Computed values

DFT-PBE predicts that ordered Mg0.5Zn0.5O (Pmn21) has a static relative permittivity of 7.8.
DFT-r2SCAN predicts that corundum-type gallium oxide (+1.2% biaxial strain in the (0001) plane) has a static relative permittivity of 15.0. Measurements on Ga2O3 (alpha, corundum, R-3c) find a static permittivity of 18.01 (film, along c, 300 K, infrared ellipsometry with LST relation).
DFT (LDA) predicts that Li2NaAs (Fm-3m) has a static relative permittivity of 15.1.
DFT-PBEsol predicts that K2NaCl3 (P-3m1) (-0.75% biaxial strain in the (0001) plane) has a static relative permittivity of 5.5.
DFT-PBEsol gives HfGeO4 (Cmmm) (-1.6% biaxial strain in the (010) plane) a static relative permittivity of 20.3.
DFT-PBEsol gives Be3ZnO4 (I-42m) (+1.5% biaxial strain in the (001) plane) a static relative permittivity of 8.4.
DFT-PBEsol predicts that AlN (F-43m) has a static relative permittivity of 8.5. Experimentally, AlN (F-43m) has a static permittivity of 8.07 (film, from the ellipsometric dielectric function).
DFT-PBEsol gives zirconium nitride fluoride (F-43m) (+1% uniaxial strain along [001]) a static relative permittivity of 36.2.
DFT (LDA) gives GaAlN2 (P3m1) (-0.75% uniaxial strain along [11-20]) a static relative permittivity of 9.1.
DFT (LDA) predicts that KLi2BN2 (I4/mmm) has a static relative permittivity of 11.1.
PBE+D3(BJ) gives ordered MoSe1.5Te0.5 (P3m1) (+1.5% uniaxial strain along [0001]) (remark: doubtful) a static relative permittivity of 15.9.
DFT-PBEsol predicts that HfSiC2 (P63mc) (+1.5% biaxial strain in the (10-10) plane) (remark: doubtful) has a static relative permittivity of 19.2.
DFT-PBEsol gives O3-sodium cobalt oxide (R-3m) (+1% uniaxial strain along [1-100]) (remark: doubtful) a static relative permittivity of 11.1.
DFT-PBE predicts that ordered CaCl1.5Br0.5 (P-6m2) has a static relative permittivity of 8.0.
DFT-PBE gives beta-lithium phosphate (+1.5% biaxial strain in the (100) plane) a static relative permittivity of 5.9.
DFT-PBEsol predicts that Na2PdC2 (P-3m1) (+2% biaxial strain in the (0001) plane) (remark: doubtful) has a static relative permittivity of 13.1.